First-principles data

We ran OFR2 on Pd5PbAs in P4/mmm (biaxial ε_∥ = -1.6%, (001) plane) and found that its reflectance at 589 nm is 63.81 %, its index of refraction at 589 nm is 2.806, its extinction coefficient k at 589 nm is 4.066, its index of refraction at 193 nm is 1.496 and its extinction coefficient k at 193 nm is 1.794.

We ran DFT-PBEsol on Rb2SrSn2S4 in C2/m (+2% biaxial strain in the (001) plane, other dimensions held) and found that its strain energy per atom is 4.263 meV/atom and its average in-plane stress (σ_xx + σ_yy)/2 (tensile > 0) is 1.163 GPa.

When LuYAsSb in R3m (lattice parameters set to LaYAsSb values) is calculated with DFT-r2SCAN, the density of states within about 0.2 eV of the Fermi energy is 0.089 states/eV per atom, the Hill shear modulus is 37.08 GPa, the VRH-averaged elastic modulus E is 86.48 GPa, the elastic modulus C11 is 90.23 GPa, the elastic modulus C12 is 18.67 GPa and the elastic modulus C13 is 19.41 GPa.

We ran rev-vdW-DF2 on SnClI in Pnma (+1% uniaxial strain along [010]) and found that its V/N is 31.1 Å3/atom.

We ran DFT-PBEsol on Ti2Ir in Fd-3m (biaxial ε_∥ = +2.4%, (111) plane) and found that its density of states within about 0.4 eV of the Fermi energy is 1.251 states/eV per atom, its strain energy per atom is 11.03 meV/atom and its average in-plane stress (σ_xx + σ_yy)/2 (tensile > 0) is 4.871 GPa.

We ran rev-vdW-DF2 on SbAlBr6 in C2/m and found that its V/N is 33.8 Å3/atom.

When C4H10Cl2N10Zn in C2/c is calculated with ωB97X, the computed E_g (direct) is 10.62 eV.

We ran PET-MAD-S 1.6 (machine-learned potential) on Hg3Zn2S5 in R3m and found that its elastic modulus C44 is 16.97 GPa, its ν_VRH is 0.360, its polycrystalline longitudinal elastic wave velocity v_l is 3.691 km/s, its speed of sound (shear waves, polycrystal) is 1.728 km/s and its Debye temperature from elastic constants is 202.7 K.

When orthorhombic KAlO2 (biaxial ε_∥ = -0.8%, (001) plane) is calculated with DFT (LDA), the electron effective mass m* is 0.44 m0.

We ran DFT (LDA) on BI3 in P6_3/m (8 GPa) and found that its hole eff. mass (directional harmonic avg.) is 0.471 m0.

When Ru6PtNi2 in P-3m1 is calculated with DFT-HSE06, the V/N is 13.0 Å3/atom.

We ran G0W0+BSE on Cl in Cmce (+2.25% uniaxial strain along [100]) (remark: doubtful: the step to a band edge, which was taken from another method's bands, may not hold here) and found that its photon energy of the first optically allowed exciton resonance is 5.859 eV and its 589 nm refractive index with excitonic contributions included is 1.612.

When Li3MgRe2Pd18 in I4mm is calculated with HSE03, the computed band-gap energy is 0.00 eV.

We ran DFT-PBEsol on MnNi5 in P-62m and found that its magnetic moment is 0.96 μB/atom.

We ran r2SCAN+D3(BJ) on ErTeBr in Pmmn (lattice parameters set to ErSeBr values) and found that its density of states within about 0.2 eV of the Fermi energy is 1.732 states/eV per atom, its spin polarization P close to the Fermi level is -97.06 % and its maximum atom-resolved spin moment is 2.902 μB.

When ScCr5N6 in C2/m (4 GPa) is calculated with DFT-PBEsol, the magnetic moment is 0.89 μB/atom.

When rhombohedral LaFeO3 in R-3c (+1% uniaxial strain along [11-20]) is calculated with DFT-PBEsol (remark: doubtful: the cells may differ in a second way, such as a distortion that only some of them made, so their differences needn't come from the stated change), the magnetic moment is 0.59 μB/atom. In experiments on unstrained LaFeO3 (orthorhombic perovskite, Pnma), the saturation moment per atom is 0.0088 μB (single crystal, in a saturating field, weak ferromagnetic moment of canted antiferromagnet, bulk).

When In4Ga2Se5S in P3m1 (+2.4% [1-100] uniaxial strain, lateral dimensions fixed) is calculated with rev-vdW-DF2, the strain energy per atom is 3.234 meV/atom and the uniaxial stress (+ tensile, − compressive) is 1.600 GPa.

When InGaAl8As4Bi6 in Pm is calculated with WC, the V/N is 28.6 Å3/atom.

We ran MEAM (force field) on L12 VCo3 (biaxial ε_∥ = +3%, (111) plane) and found that its V/N is 11.6 Å3/atom. When unstrained VCo3 (P6/mmm) is measured, the volume is 11.21 Å³/atom (diffraction).

We ran DFT-r2SCAN on LaSbS in Pmmn (lattice parameters set to LaAsS values) (remark: doubtful) and found that its density of states within about 0.4 eV of the Fermi energy is 0.081 states/eV per atom.

When Sc3Hf2ZrRu3Ir3 in Imm2 is calculated with DFT-HSE06, the density of states within about 0.4 eV of the Fermi energy is 0.176 states/eV per atom.

We ran DFT-PBEsol on BaCa2Sn in Cmcm and found that its density of states within about 0.2 eV of the Fermi energy is 0.597 states/eV per atom, its Hill shear modulus is 12.68 GPa, its VRH-averaged elastic modulus E is 32.19 GPa, its ν_VRH is 0.269, its polycrystalline longitudinal elastic wave velocity v_l is 3.315 km/s and its speed of sound (shear waves, polycrystal) is 1.862 km/s.

When Ti2NiF9 in P-3m1 is calculated with CHGNet 0.3.0 (machine-learned potential) (remark: without LO-TO splitting), the highest Γ-point phonon frequency is 636 1/cm.

We ran DFT-PBEsol on ordered Mg0.75Cd0.25F2 in Cmmm ((100)-plane biaxial strain: +3%, cell clamped out of plane) and found that its static dielectric constant κ is 7.0.

We ran DFT-PBEsol on SrP in P6_3/mmc (initialized in the wurtzite phase) and found that its density of states within about 0.2 eV of the Fermi energy is 1.634 states/eV per atom, its average Fermi velocity is 1.870 10⁵ m/s and its E − E(C2/m) is 435.6 meV/atom.

When Pt6GeSi2 in Fmmm is calculated with PET-OMAD-S (machine-learned potential), the V/N is 15.6 Å3/atom.

When AlB2-type MoB2 (biaxial ε_∥ = +3%, (11-20) plane) is calculated with DFT-r2SCAN, the strain component in the direction normal to (11-20) is -1.544 %.

We ran DFT-r2SCAN on brannerite-type ZnV2O6 (biaxial ε_∥ = -3%, (010) plane) and found that its hole eff. mass (directional harmonic avg.) is 1.200 m0, its strain energy per atom is 9.953 meV/atom and its average in-plane stress (σ_xx + σ_yy)/2 (tensile > 0) is -5.113 GPa.

When AuCuPdSn in Ama2 is calculated with DFT-PBEsol, the enthalpy of formation is -0.23 eV/atom.

When NbZnI4 in C2/m is calculated with r2SCAN+D3(BJ), the ⟨d⟩ from the Zn site to its 6 NNs is 2.877 Å.

We ran r2SCAN+D3(BJ) on C22H14N2 in P21/c (at 1 GPa) (remark: doubtful: two programs disagree under rVV10) and found that its unit-cell edge length b is 5.096 Å and its relative volume change is -5.531 %.